We ran PET-OMat-S (machine-learned potential) on ScTaSbP (#187) (+1.2% [1-100] uniaxial strain) and found that its average volume per atom is 20.0 A^3/atom.
We ran CHGNet 0.3.0 (machine-learned potential) on calcite-type ScBO3 (R-3c) and found that its average volume per atom is 10.3 A^3/atom. As measured, it has a volume of 9.93 Å³/atom (diffraction).
We ran optB88-vdW on Ba2HfO4 (I4/mmm) and found that its average volume per atom is 17.0 A^3/atom.
When TiCoNi$_{2}$Al$_{2}$ (#156) (biaxially strained by +3% in the (0001) plane) is calculated with MACE-MPA-0 (machine-learned potential), the average volume per atom is 12.9 A^3/atom.
When WMoAl10 (P312) is calculated with EAM (force field), the average volume per atom is 17.0 A^3/atom.
When Ca$_{2}$PH (#156) is calculated with vdW-DF-cx, the average volume per atom is 24.1 A^3/atom.
We ran DFT (r2SCAN) on Ag$_{5}$SnPbO$_{6}$ (#149) and found that its average volume per atom is 14.7 A^3/atom.
When 51R-SiC (biaxially strained by +0.8% in the (0001) plane) is calculated with PET-OMat-S (machine-learned potential), the average volume per atom is 10.6 A^3/atom. In experiments on unstrained SiC (51-layer polytype, R3m), the volume is 10.34 Å³/atom (diffraction).
When Al4AsN3 (Cm) is calculated with DFT-PBEsol, the average volume per atom is 13.0 A^3/atom.
When cubic perovskite SrNbO$_{3}$ (#221) is calculated with BLYP, the average volume per atom is 13.8 A^3/atom. As measured, SrNbO3 (Pnma) has a volume of 13.07 Å³/atom (diffraction).
When CdCo$_{3}$O$_{4}$ (#6) is calculated with DFT-PBEsol (remark: not the ground state), the average volume per atom is 11.9 A^3/atom.
When Ga$_{2}$AlP$_{3}$ (#44) is calculated with vdW-DF-C09, the average volume per atom is 20.8 A^3/atom.
When HfZr2O6 (I4/mmm) (at 12 GPa) is calculated with DFT-PBEsol, the average volume per atom is 10.3 A^3/atom.
We ran DFT (LDA) on WS2 (P63/mmc) (-3% biaxial strain in the (0001) plane) and found that its average volume per atom is 16.3 A^3/atom. Experimentally, unstrained WS2 (P63/mmc) has a volume of 17.68 Å³/atom (diffraction).
We ran DFT (r2SCAN) on CrMoN$_{2}$ (#194) (biaxially strained by +3.6% in the (0001) plane) and found that its average volume per atom is 9.5 A^3/atom.
When Fe4Co3Pd (Im-3m) (+1.5% uniaxial strain along [111]) is calculated with SevenNet-l3i5 (machine-learned potential), the average volume per atom is 12.5 A^3/atom.
We ran DFT-PBE on TiSi$_{3}$O$_{8}$ (#160) (at 1.5 GPa) and found that its average volume per atom is 18.8 A^3/atom.
When V2MnCoAs2 (R3m) (-1.5% biaxial strain in the (11-20) plane) is calculated with PET-OMat-S (machine-learned potential), the average volume per atom is 13.9 A^3/atom.
We ran MACE-MPA-0 (machine-learned potential) on ordered Hf$_{0.75}$Zr$_{0.25}$S$_{2}$ (#115) and found that its average volume per atom is 20.7 A^3/atom.
We ran DFT-PBE on Na2KTe3 (P-62m) and found that its average volume per atom is 36.4 A^3/atom.
We ran SevenNet-l3i5 (machine-learned potential) on RbCuTaN$_{2}$ (#115) and found that its average volume per atom is 18.3 A^3/atom.
We ran DFT (LDA) on ordered Ge$_{0.5}$Sn$_{0.5}$S (#99) and found that its average volume per atom is 21.4 A^3/atom.
When Co$_{3}$Ge$_{2}$Se$_{2}$ (#166) is calculated with DFT-PBEsol, the average volume per atom is 14.3 A^3/atom.
We ran DFT-PBEsol on ilmenite-type SnMnO$_{3}$ (at 7.5 GPa) and found that its average volume per atom is 11.4 A^3/atom. When SnMnO3 (R-3) at ambient pressure is measured, the volume is 12.02 Å³/atom (diffraction).